Crystal & Space group & Functional & Result & experimental value \\
\hline
La$_2$YSn & P4/mmm & r2SCAN & unscreened plasma energy of free electrons 3.62 eV; lowest plasmon 10.69 eV; plasmonic quality −ε1/ε2 at 633 nm 0.32; sunlight absorbed by an opaque piece 39 %; daylight through a 10 nm film 28 %; width of hyperbolic range 0.00 eV & - \\
rubidium acetylide & Pnma & r2SCAN & formation energy 0.18 eV per atom & - \\
LaCr$_2$P$_2$ & I4/mmm & r2SCAN & mean Bader basin volume (La) 21.7 Å³; mean Bader basin volume (Cr) 12.0 Å³; mean Bader basin volume (P) 22.4 Å³ & - \\
BaI$_2$·2H$_2$O & C2/c & r2SCAN & elastic constant (C46) 0.9 GPa & - \\
La$_{11}$In$_6$Ge$_4$ & I4/mmm & r2SCAN & volume 30.3 Å³ per atom & volume = 29.20 Å³/atom (diffraction) \\
K$_2$Np$_2$O$_7$ & Imma & r2SCAN & energy above hull 0.0 meV/atom; cohesive energy 5.65 eV/atom; density 6.06 g/cm³; formation energy with spin-orbit coupling -2.938 eV/atom & K2Np2O7 (phase not stated): formation enthalpy = -2932 kJ/mol, or -2.7626 eV/atom (298.15 K) \\
FrTlO & C2/m & r2SCAN+rVV10 shifted to the HSE06 gap & calculated onset above band gap 0.40 eV; onset of direct absorption at 10 per μm 3.14 eV; direct absorption at 589 nm 0.00 per μm; efficiency of an ideal solar cell 0.5 μm thick by direct absorption 11.9 % & - \\
Cd$_2$Sn$_2$As$_3$P & C2 & r2SCAN with spin–orbit coupling & valence spin splitting 6 meV; valence spin splitting coefficient α 1.1 eV Å; conduction spin splitting 3 meV; conduction spin splitting coefficient α 1.0 eV Å & - \\
NaRh$_2$GeAs & I4mm & r2SCAN & mean Bader charge (Na) 0.84 e; mean Bader charge (Rh) -0.40 e; mean Bader charge (Ge) 0.17 e; mean Bader charge (As) -0.22 e & - \\
RaSrLuBiO$_6$ & Pc & r2SCAN & formation energy -2.62 eV per atom & - \\
ZrTiSn & P4/nmm & r2SCAN & wavelength (dip in reflectance) 500 nm; reflectance (dip in reflectance) 48 % & - \\
Fe$_2$RuPt$_9$ & P4/mmm & r2SCAN & nearest neighbours (Fe–Pt) 2.73 Å; nearest neighbours (Pt–Pt) 2.74 Å; nearest neighbours (Ru–Pt) 2.76 Å & - \\
Hf2Zr3Fe2 & C2/m & r2SCAN & states at Fermi level with spin-orbit coupling 1.01 per eV per atom; cohesive energy with spin-orbit coupling 5.43 eV/atom & - \\
Th$_3$As$_4$ & I-43d & r2SCAN+rVV10 shifted to the HSE06 gap & direct absorption at 589 nm 34 per μm; efficiency of an ideal solar cell 0.5 μm thick by direct absorption 15.9 % & - \\
La$_2$Cu$_3$Zn$_4$Ga & P-4m2 & r2SCAN & quadrupole coupling size (Ga) 23.4 MHz; highest NQR line (Ga) 11.7 MHz & - \\
Rb$_4$PdP$_2$Se$_8$ & P-1 & r2SCAN+rVV10 & distance to the next valence band 0.07 eV & - \\